Simulation summary

FeOF (space group Pmn2_1), neutral F vacancy, 24-site supercell | r2SCAN | total magnetization of the cell: 1 μ_B | largest atomic spin magnetic moment: 3.946 μ_B
wurtzite ZnSe (space group P6_3mc), Sb incorporated on the Se sublattice, +2% (0001) epitaxial strain, dopant fraction 1/18 | PBE (remark: doubtful) | total magnetization of the cell: 0.252 μ_B | largest atomic spin magnetic moment: 0.046 μ_B
CsNiCl3 (space group P6_3/mmc), Cu incorporated on the Ni sublattice, dopant: Cu, 16.7% | AM05 | total magnetization of the cell: 9 μ_B | largest atomic spin magnetic moment: 1.395 μ_B
Ca2ZnN2 (space group I4/mmm) | PBE0@PBE | computed width of the largest electronic gap close to EF: 2.502 eV | computed gap between the highest occupied and lowest unoccupied levels: 2.502 eV; vs experimental value: band gap = 1.6 eV (crystalline Ca2ZnN2, powder)
Ba2CaPbNb4O12 (space group Fmmm), neutral Nb vacancy, 40-site supercell | LDA | DOS near EF (about ±0.4 eV): 0.157 states/eV per atom
CdTe, (10-10) film, thickness ~12 Å, S replacing the outermost Te atoms | LDA | ionization energy: 5.73 eV
Mg3ICl5 (space group P31m), neutral Cl interstitial, 27-atom cell, from the pure elements | r²SCAN+D3(BJ) | formation energy E_f: 1.62 eV
ordered CdS0.8Se0.2 (space group R3m), (11-20) facet, 8.3-Å-thick slab | PBEsol | mean NN distance: 2.486 Å | slab thickness between the outermost nuclei: 7.029 Å | minimum interatomic distance: 2.458 Å
covellite CuS (space group P6_3/mmc), neutral Cu vacancy (3-fold site), 36-atom host supercell, S-rich regime | LDA (remark: doubtful: it includes the strain energy of another functional's geometry) | formation energy E_f: 0.53 eV
ordered Sn0.5Ge0.5 (space group P6_3mc) | r2SCAN | DOS near EF (about ±0.4 eV): 0.045 states/eV per atom
SrHfRu2Si2 (space group P4mm) | r2SCAN | DOS near EF (about ±0.4 eV): 0.604 states/eV per atom
CsKH6SnO6 (space group R3) | PBE | total (electronic + ionic) dielectric constant: 7.6